Calculated properties

Task: estimate the PBE result for WMo2 (Fmmm) ((100) plane strained biaxially by +2%).
Answer: volume 16.4 Å³ per atom

Q: What does PBE give for MgAg2 (C2/m)?
A: The volume is 18.4 Å³ per atom.

Q: What does PET-OMat-S (machine-learned potential) give for CoPtAgAl (F-43m) (remark: without LO-TO splitting)?
A: The highest zone-center phonon frequency is 237 cm⁻¹.

Q: What does SevenNet-l3i5 (machine-learned potential) give for CoFe (Cmmm) (under uniaxial strain of +2.25% in the [001] direction) (remark: doubtful: it relaxed to a cell whose proportions differ from the given one's by over 8%)?
A: The volume is 11.3 Å³ per atom.
When unstrained CoFe (Pm-3m) is measured, the volume is 11.66 Å³/atom (diffraction).

Task: estimate the r2SCAN result for Sn3HgSe4 (R-3m).
Answer: formation energy -0.34 eV per atom

Q: What does GFN1-xTB (tight binding) give for PbSi4C5 (R3m)?
A: The hole mass (harmonic mean over directions) is 1.493 m_e, the shear modulus (Hill average) is 113.6 GPa, the Young's modulus (Hill average) is 281.5 GPa, the elastic constant C11 is 350.0 GPa and the elastic constant C12 is 112.0 GPa.

Q: What does PET-OMat-S (machine-learned potential) give for Zr3Ta3Ga4 (Amm2)?
A: The shear modulus (Hill average) is 89.47 GPa and the Young's modulus (Hill average) is 220.1 GPa.

Task: estimate the PBEsol result for ScTaB2 (Pmn21) (-0.75% uniaxial strain along [010]).
Answer: density of states within about 0.2 eV of the Fermi level 0.514 states/eV per atom, energy relative to the unstrained cell 0.754 meV/atom and uniaxial stress, positive in tension -2.643 GPa

Q: What does WC give for SrSe2 (I4/mmm) (remark: doubtful: the gap is so narrow that the bands may be inverted)?
A: The hole mass (harmonic mean over directions) is 0.630 m_e.

Task: estimate the PBEsol result for Lu (P63/mmc) (-1.5% uniaxial strain along [0001]).
Answer: density of states within about 0.2 eV of the Fermi level 1.670 states/eV per atom and mean Fermi velocity 3.087 10⁵ m/s

Q: What does PBEsol give for full-Heusler FeCo2In (at 3 GPa)?
A: The volume is 12.5 Å³ per atom.
When FeCo2In (Fm-3m) at ambient pressure is measured, the volume is 11.67 Å³/atom (diffraction).

Q: What does MACE-MPA-0 (machine-learned potential) give for MoSn2 (P6222)?
A: The elastic constant C44 is 48.39 GPa, the Poisson's ratio (Hill average) is 0.277, the longitudinal speed of sound in a polycrystal is 4.157 km/s, the transverse speed of sound in a polycrystal is 2.310 km/s and the elastic Debye temperature is 283.9 K.

Task: estimate the optB88-vdW result for a sheet of Ni2SeTe.
Answer: formation energy 0.03 eV per atom

Task: estimate the PBEsol result for Ru3PtRh2 (P3m1) (-2% biaxial strain in the (0001) plane).
Answer: computed band gap 0.00 eV

Q: What does GLLB-SC give for high quartz (silica)?
A: The computed smallest direct gap is 9.707 eV.
Experiment gives SiO2 (P42/mnm) an optical gap of 8.75 eV (single crystal, 290 K, optical absorption threshold).

Q: What does HSE06@PBE give for GeSi2O6 (C2)?
A: The computed smallest direct gap is 6.682 eV.

Task: estimate the PBE result for ordered W0.6Mo0.4 (Fmmm).
Answer: volume 16.1 Å³ per atom

Task: estimate the PBE+D3 result for CdZnSe2 (P3m1).
Answer: elastic constant C33 102.7 GPa and elastic constant C44 15.47 GPa

Q: What does LDA give for a sheet of HfTaS2Te2 (+0.5% biaxial strain in its plane)?
A: The work function is 4.75 eV.

Task: estimate the PET-OMat-S (machine-learned potential) result for In2SbAlAs4 (P3m1).
Answer: bulk modulus 44 GPa

Task: estimate the EAM (force field) result for MoCu (R-3m).
Answer: shear modulus (Hill average) 24.52 GPa, Young's modulus (Hill average) 68.12 GPa, elastic constant C11 164.0 GPa, elastic constant C12 89.03 GPa, elastic constant C13 62.25 GPa and elastic constant C33 165.3 GPa

Task: estimate the PBE result for MnCo (R-3m).
Answer: lattice constant a 2.452 Å, lattice constant c 12.12 Å, density 8.989 g/cm³, mean distance to the nearest neighbour 2.452 Å, shortest distance from Co to its first shell of neighbours 2.452 Å and longest distance from Co to its first shell of neighbours 2.466 Å

Task: estimate the SevenNet-0 (machine-learned potential) result for In3Al3As2Sb4 (Cm) (+2.25% uniaxial strain along [001], other dimensions held).
Answer: energy relative to the unstrained cell 3.310 meV/atom and uniaxial stress, positive in tension 1.500 GPa

Q: What does r2SCAN give for ordered Sr0.5Ca0.5CO3 (Pmc2_1) ((001) plane strained biaxially by +1.5%)?
A: The mean electron effective mass is 1.06 electron masses.

Task: estimate the PBEsol result for VMoN2 (P6_3/mmc) (+1.6% biaxial (0001) strain at constant perpendicular cell length).
Answer: density of states within about 0.2 eV of the Fermi level 0.331 states/eV per atom

Task: estimate the PBEsol result for SrTiPt2Ga2 (Imm2).
Answer: volume 19.2 Å³ per atom

Q: What does PBE+U give for Gd6Ag23Ge (Fm-3m)?
A: The volume is 20.8 Å³ per atom.

Q: What does GFN1-xTB (tight binding) give for ordered Ge0.25Si0.75 (P2/m) (under uniaxial strain of +1% in the [100] direction) (remark: without LO-TO splitting)?
A: The highest zone-center phonon frequency is 441 cm⁻¹.
Experimentally, Ge0.25Si0.75 (diamond-type random alloy, Fd-3m) has a highest zone-centre phonon of 502 cm⁻¹ (film, 300 K, Raman scattering).

Q: What does PBEsol give for ordered Al0.5Sc0.25In0.25N (P2/m) (remark: doubtful)?
A: The mean electron effective mass is 0.55 electron masses.

Q: What does PBEsol give for ordered Hf0.5Zr0.5O2 (P4/mmm)?
A: The volume is 10.7 Å³ per atom.

Q: What does r2SCAN give for scandium disilicate (P2_1/m) (remark: without LO-TO splitting)?
A: The highest zone-center phonon frequency is 1066 cm⁻¹.

Task: estimate the PBEsol result for Fe2PtPdNi4 (Pmmm) ((001) plane strained biaxially by +1%).
Answer: density of states within about 0.2 eV of the Fermi level 0.815 states/eV per atom, spin polarisation near the Fermi level -62.38 %, largest spin moment on one atom 2.992 μB, energy relative to the unstrained cell 2.018 meV/atom and mean in-plane stress, positive in tension 2.727 GPa